Simulation summary

## Al6ZnSr2 (#12)
HISS results
N(E) within ~0.2 eV of E_F: 0.286 states/eV per atom

## RuNiLaGe2 (#119)
HSE06 hybrid DFT results
C33: 158.2 GPa
C44: 89.32 GPa
Poisson's ratio (Voigt–Reuss–Hill average): 0.241
polycrystalline P-wave velocity: 5.241 km s⁻¹
shear sound speed (polycrystalline): 3.063 km s⁻¹
Debye temperature from elastic constants: 386.6 K

## Th4N4BrF3 (#107)
r2SCAN meta-GGA results
remark: doubtful
hole effective mass m_h* harmonically averaged over directions: 1.180 mₑ

## Pt3NiTa6 (#38), +0.75% (100) biaxial strain
HSE06 hybrid DFT results
N(E) within ~0.2 eV of E_F: 0.606 states/eV per atom
strain energy: 2.380 meV atom⁻¹
average in-plane stress (tensile positive): 3.100 GPa

## SnRhTi (#194)
DFT (PBEsol) results
C33: 261.9 GPa
C44: 31.84 GPa
direction-averaged Drude plasma frequency: 5.056 eV
ħω_p,ab: 3.514 eV
intraband plasma frequency ω_p (E ∥ c): 7.211 eV
orientationally averaged ρλ figure of merit: 9.787 10⁻¹⁶ Ω m²

## ordered Sn0.25Si0.75 (#187)
DFT (PBEsol) results
N(E) within ~0.2 eV of E_F: 0.123 states/eV per atom

## Al4CoRu2 (#166), ε_[11-20] = +2%, uniaxial
PET-OMat-S (machine-learned potential) results
remark: without LO-TO splitting
top zone-centre optical mode: 343 cm^-1

## L10 PtV, +4.5% (100) biaxial strain
OFR2 results
cell volume per atom: 15 Å3/atom
experiment: unstrained PtV (P4/mmm): volume = 14.08 Å³/atom (diffraction)